DFT results

compound	symmetry	method	atomic volume [A^3/atom]	expt.
Ba2HgO2I2	C2/m	r2SCAN+rVV10	29	-
AlSbTe	Cc	r2SCANh	35	-
RbCrCl2	P4/mmm	r2SCAN+U	33	-
YPtZn2	Cmcm	r²SCAN	18	-
Ca2Co11Ni6	R-3m	r²SCAN	13	-
LiAu3Sn4	P63mc	GGA-PBE	24	volume = 22.36 Å³/atom (diffraction)
NaLa2TaO6	R3	r2SCAN+rVV10	14	-
VReCo2Si2	Imm2	r²SCAN	11	-